crystal; space group; system; method; remark; result; experiment
tetragonal SnS2; I41/amd, no. 141; Pb on the Sn site (PbSn), site fraction 1/8; HSE06; -; "computed max. energy gap near EF 1.191 eV; computed E_gap (HOMO-LUMO) 1.191 eV"; undoped SnS2 (P-3m1): band gap = 2.28 eV (single crystal, 300 K, indirect, XPS and IPES)
rhombohedral Tl2O; R-3m, no. 166; neutral Tl monovacancy (VTl) (site 2 of 2), supercell of 24 atoms; rVV10; doubtful: the moment doesn't fit the electron count, so bands are partly filled on this k-mesh; "computed max. energy gap near EF 0.425 eV; computed E_gap (HOMO-LUMO) 0.000 eV"; -
tetragonal CsNa2CuS2; I4mm, no. 107; -; AM05; -; "computed max. energy gap near EF 2.099 eV; computed E_gap (HOMO-LUMO) 2.099 eV"; -
trigonal Mn3Si2Te6; P-31c, no. 163; -; HISS; not the ground state; "computed max. energy gap near EF 1.240 eV; computed E_gap (HOMO-LUMO) 1.240 eV; max. atomic spin moment ms 4.739 μB"; ordered moment = 4.55 μB (for Mn, neutron diffraction)
triclinic Pb4Sn3S2Te5; P1, no. 1; Al on the Sn site (AlSn) (next to 3 S and 3 Te), site fraction 1/6; HSE06; -; "computed max. energy gap near EF 0.470 eV; computed E_gap (HOMO-LUMO) 0.000 eV"; -
orthorhombic ordered ZrBr2.5Cl0.5; Amm2, no. 38; Ti on the Zr site (TiZr), site fraction 1/8; B3PW91; doubtful: the k-mesh, or the interpolation on it, may be too coarse; "computed max. energy gap near EF 0.621 eV; computed E_gap (HOMO-LUMO) 0.000 eV"; -
orthorhombic CdZnGeO4; Imma, no. 74; In on the Zn site (InZn), site fraction 1/4; HSE06; -; "computed max. energy gap near EF 1.951 eV; computed E_gap (HOMO-LUMO) 0.000 eV"; -
rhombohedral Sc2GaAl2N5; R3m, no. 160; Cd on the Al site (CdAl) (site 2 of 2), site fraction 1/8; r²SCAN; -; "computed max. energy gap near EF 1.463 eV; computed E_gap (HOMO-LUMO) 0.000 eV"; -
trigonal TiPtS4; P-3m1, no. 164; -; HSE06+D3(BJ); -; "computed max. energy gap near EF 0.712 eV; computed E_gap (HOMO-LUMO) 0.712 eV"; -
YAB (YAl3B4O12); R32; Ge substituting for B (site 1 of 2), 1 in 8; DD-RSH-CAM; doubtful; computed max. energy gap near EF 4.285 eV; undoped YAl3B4O12 (R32): optical gap = 7.5 eV (ultraviolet transmission cutoff)
Ba2MgF6; P-3m1; H substituting for F, 1 in 18; r2SCAN+rVV10; -; "computed max. energy gap near EF 6.105 eV; computed E_gap (HOMO-LUMO) 6.105 eV"; -
tetragonal BeCdSe2; I-42d, no. 122; -; evGW@r2SCAN; -; "computed max. energy gap near EF 2.969 eV; computed E_gap (HOMO-LUMO) 2.969 eV"; -
tetragonal Fr2MnCl4; I4/mmm, no. 139; -; HSE06; -; "computed max. energy gap near EF 5.037 eV; computed E_gap (HOMO-LUMO) 5.037 eV; max. atomic spin moment ms 4.606 μB"; -
AsSeCl; -; neutral As monovacancy (VAs) in a sheet, supercell of 36 atoms; PBEsol+D3(BJ); -; "computed max. energy gap near EF 1.614 eV; computed E_gap (HOMO-LUMO) 0.000 eV"; -
cubic LiTl2FeF6; Fm-3m, no. 225; neutral Tl monovacancy (VTl), supercell of 40 atoms; TASK; doubtful: the moment doesn't fit the electron count, so bands are partly filled on this k-mesh; "computed max. energy gap near EF 2.832 eV; computed E_gap (HOMO-LUMO) 0.000 eV"; -
orthorhombic RbSb; P212121, no. 19; Pb on the Sb site (PbSb) (7-fold site), site fraction 1/16; SCAN0; -; "computed max. energy gap near EF 1.424 eV; computed E_gap (HOMO-LUMO) 1.424 eV; net spin magnetisation per cell 1 μB; max. atomic spin moment ms 0.216 μB"; undoped RbSb (P212121): band gap = 0.88 eV
21R-SiC; R3m, no. 160; Se on the Si site (SeSi) (site 1 of 7), 3.57% Se substitution; HSE06; doubtful; computed max. energy gap near EF 1.235 eV; undoped SiC (21R, R3m): band gap = 2.86 eV (4.2 K, indirect, exciton gap (exciton binding energy not added))
tetragonal K5CoPoO2; P4/mmm, no. 123; -; B1WC; doubtful; computed max. energy gap near EF 1.881 eV; -
triclinic HSbS2; P-1, no. 2; neutral S monovacancy (VS) (next to 1 Sb), supercell of 32 atoms; r²SCAN; -; "computed max. energy gap near EF 1.430 eV; computed E_gap (HOMO-LUMO) 1.430 eV"; -
La2Zr2GeO9; C2/m; N substituting for O (site 3 of 7), 1 in 18; GW (G0W0@r2SCAN); -; "computed max. energy gap near EF 2.611 eV; computed E_gap (HOMO-LUMO) 2.611 eV"; -
monoclinic NaH2S2O4; C2, no. 5; Te on the S site (TeS) (3-fold site), site fraction 1/8; DSH; -; "computed max. energy gap near EF 5.742 eV; computed E_gap (HOMO-LUMO) 5.742 eV"; -
monoclinic Sr2CoTeO6; P21/c, no. 14; Ni on the Co site (NiCo), site fraction 1/4; HISS; -; "computed max. energy gap near EF 4.226 eV; computed E_gap (HOMO-LUMO) 4.226 eV; net spin magnetisation per cell 11 μB; max. atomic spin moment ms 2.722 μB"; -
triclinic InAl2As3; P1, no. 1; neutral Al-on-In antisite (AlIn) (site 2 of 2), supercell of 24 atoms; TPSS; -; "computed max. energy gap near EF 1.293 eV; computed E_gap (HOMO-LUMO) 1.293 eV"; -
triclinic In3Si3PTe8; P1, no. 1; middle dopant pair; PBEsol+D3(BJ); -; "computed max. energy gap near EF 0.278 eV; computed E_gap (HOMO-LUMO) 0.000 eV"; -